Calculated properties

* SnGe3Si2N8 [Pm, no. 6], uniaxial strain ε = +0.75% along [100]: DFT (PBE) (remark: doubtful: the result may have an error that comes from the set-up or the analysis) maximum distance from N to its first-shell neighbors 2.013 Å
* VHfTaSe6 [P3m1, no. 156], (0001) plane strained biaxially by +3%: DFT (LDA) electronic DOS in a window of about ±0.2 eV centered on the Fermi energy 0.509 states/eV per atom, spin polarization around the Fermi energy 37.01 %, maximum spin magnetic moment on a single atom 1.178 μB
* ordered In0.5Ga0.5S, two-dimensional structure, in-plane uniaxial ε = +1.5%, ⊥ shortest lattice translation: PBE0@PBE calculated minimum direct band gap 3.556 eV
* NbW3O8 [P2/m]: DFT (PBE) density ρ 9.312 g/cc, nearest-neighbor distance averaged over all atoms 1.995 Å, lattice parameter a 5.005 Å, b lattice parameter 2.748 Å, lattice constant c 10.01 Å, ∠(a, c) of the conventional cell 90.21 °
* ordered In0.75Ga0.25N [C2/m, no. 12], (001) plane strained biaxially by +1.6%: DFT (PBEsol) maximum distance from Ga to its first-shell neighbors 2.329 Å, εzz (z normal to the (001) plane) -1.094 %
* LiSbS2 [I41/amd]: PET-MAD-S 1.6 (machine-learned potential) average volume per atom 20.2 Å³ per atom
* HfO2 [P-3m1]: GW (G0W0@PBE) calculated E_gap 6.37 eV [measured: HfO2 (phase not stated): band gap = 5.8 eV]
* In4Ga2P3Sb3 [P3m1, no. 156], lattice fixed to that of In4Ga2As3Sb3: DFT (LDA) calculated E_gap 0.00 eV
* Ca2RuMnO6 [P2_1/c, no. 14]: PBE+U average volume per atom 11.6 Å³ per atom
* L10 AuAg, (100) plane strained biaxially by +0.5%: DFT (PBEsol) average volume per atom 17.0 Å³ per atom
* Pb2TeSeO6 [Pm], -3% uniaxial strain along [010]: SevenNet-l3i5 (machine-learned potential) E_strain 2.279 meV atom⁻¹, axial stress under uniaxial loading (tensile positive) -1.409 GPa
* Fe2PtNi [P4mm, no. 99], uniaxial strain ε = +1% along [001]: DFT (PBEsol) electronic DOS in a window of about ±0.4 eV centered on the Fermi energy 0.822 states/eV per atom, spin polarization around the Fermi energy -43.00 %, maximum spin magnetic moment on a single atom 2.749 μB, E_strain 0.651 meV atom⁻¹, axial stress under uniaxial loading (tensile positive) 1.995 GPa
* Ga4N3As [R3m, no. 160]: DFT (r2SCAN) electronic DOS in a window of about ±0.2 eV centered on the Fermi energy 0.141 states/eV per atom
* La2NP [R-3m, no. 166], (0001) plane strained biaxially by -4.5%: DFT (PBE) average volume per atom 21.6 Å³ per atom
* MgZn2O3 [C2, no. 5], ordered C2 structure with 56% unlike-atom pairs: DFT (PBE) average volume per atom 12.3 Å³ per atom
* TaGeSi [Fdd2, no. 43], uniaxial strain ε = +1.5% along [100]: DFT (r2SCAN) average volume per atom 15.5 Å³ per atom
* AlN, (0001) plane strained biaxially by +0.5%: r2SCAN+D3(BJ) average volume per atom 10.4 Å³ per atom [measured: unstrained AlN (P63mc): volume = 10.43 Å³/atom (diffraction)]
* Ti3Se2O4 [C2, no. 5], under biaxial strain of +3% in the (001) plane, other dimensions fixed: PET-OMat-S (machine-learned potential) E_strain 10.50 meV atom⁻¹, average in-plane normal stress (+ tensile, − compressive) 2.232 GPa
* BaSrHf2O6 [Amm2, no. 38]: DFT (PBEsol) calculated E_gap 3.62 eV
* Na2LaNdO4 [I-4m2, no. 119], uniaxial strain ε = +2% along [110]: DFT (PBEsol) average volume per atom 15.5 Å³ per atom
* TlInV2O6 [R-3, no. 148], ordered R-3 structure with 0% unlike-atom pairs: DFT (PBEsol) (remark: doubtful) lattice parameter a 5.853 Å
* In4TeSeS2, sheet: r2SCAN+D3(BJ) (remark: doubtful) electron affinity 4.07 eV
* MoSeTe, sheet: Stillinger-Weber (force field) (remark: without LO-TO splitting) highest optical phonon frequency at Γ 379 cm^-1
* GeSi2 [P-3m1, no. 164]: DFT (PBEsol) lowest optical phonon frequency at Γ (imaginary shown as negative) 71.27 cm^-1